Computed values

When CuLa2N3 [Immm] (+2.4% (100) biaxial strain) is calculated with MACE-MPA-0 (machine-learned potential), the volume is 16 Å³/atom.
When Co8W2TiTa [P3m1] is calculated with PBEsol, the formation energy is -0.2 eV/atom.
When Ti3Fe2Pd [P4/mmm] (+1% biaxial strain in the (001) plane) is calculated with PBEsol, the computed band gap is 0.0 eV.
When ordered Zn0.2Cd0.2Hg0.6S0.4Te0.6 [Pm] (+1% (001) biaxial strain) is calculated with Stillinger-Weber (force field), the volume is 29 Å³/atom.
When a freestanding sheet of Sn3S4Se2 is calculated with PBEsol, the lattice constant a is 3.699 Å, the lattice constant b is 19.19 Å, the mean distance to the nearest neighbour is 2.595 Å and the height between the outermost atoms is 3.272 Å.
When SnPb5Se6 [P-3m1] (+3% (11-20) biaxial strain) is calculated with r²SCAN, the computed band gap is 0.3 eV.
We ran r2SCAN+D3(BJ) on C4H5N3O2 [P1] and found that its electron effective mass is 2.65 m_e.
We ran PBEsol on YCrFeCoC [Pmmm] (-4.5% biaxial strain in the (001) plane) and found that its longest distance from C to its first shell of neighbours is 2.034 Å and its strain normal to the (001) plane is 2.497 %.
We ran r2SCAN+D3(BJ) on C10H4Cl2N4Te4 [P21/c] and found that its formation energy is 0.2 eV/atom.
We ran PBEsol on Bi2Mg4O [I4/mmm] and found that its formation energy is -0.9 eV/atom.
When ordered K2PtTe1.5Se0.5 [Cm] (+1.6% (100) biaxial strain) is calculated with MACE-MPA-0 (machine-learned potential), the energy relative to the unstrained cell is 2.944 meV/atom and the mean in-plane stress, positive in tension is 0.902 GPa.
When NbAs [Pnma] is calculated with r²SCAN, the volume is 18 Å³/atom. As measured, NbAs (I41md) has a volume of 17.39 Å³/atom (diffraction).
When SnPtU [P-62m] (+1.5% uniaxial deformation along [1-100]) is calculated with mBEEF, the magnetic moment is 1.0 μB/atom.
We ran LDA on Zn2SSe [P3m1] and found that its computed band gap is 1.3 eV.
We ran PBEsol on Ga2AgCuW4 [Pm] and found that its formation energy is 0.2 eV/atom.
When CuNa2SbS4 [Fmm2] is calculated with r²SCAN, the lattice constant a is 7.732 Å, the lattice constant b is 7.740 Å, the lattice constant c is 12.98 Å, the density is 3.075 g/cm³ and the mean distance to the nearest neighbour is 2.432 Å.
We ran PBEsol on SnPb4S2Te3 [I4mm] (+0.8% biaxial strain in the (001) plane) and found that its volume is 30 Å³/atom.
We ran r2SCAN+D3(BJ)-ATM on La4PSe3 [I4/mmm] (remark: doubtful: it includes the strain energy of another functional's geometry) and found that its formation energy is -2.2 eV/atom.
We ran WC on ordered Sr0.5Ca0.5Pd4Sn2 [I422] (remark: doubtful: it includes the strain energy of another functional's geometry) and found that its formation energy is -0.7 eV/atom.
When NiLaCd2 [Cmcm] is calculated with BEEF-vdW, the formation energy is -0.4 eV/atom.
When ordered LaScHf0.5Zr0.5Pt2 [C222] (shear strain of +6.75% between the [100] and [001] directions) is calculated with HSEsol+SOC, the density of states within about 0.2 eV of the Fermi level is 0.777 states/eV per atom.
When SnHgAg2STe3 [Cm] is calculated with PBEsol, the formation energy is -0.1 eV/atom.
We ran optB88-vdW on W2N3 [P63/mmc] (at 1.5 GPa) and found that its density of states within about 0.2 eV of the Fermi level is 0.396 states/eV per atom.
When Li2CsCl3 [P-4m2] is calculated with r²SCAN, the shear modulus (Hill average) is 11.22 GPa, the Young's modulus (Hill average) is 28.96 GPa, the elastic constant C11 is 40.44 GPa, the elastic constant C12 is 11.06 GPa and the elastic constant C13 is 19.17 GPa.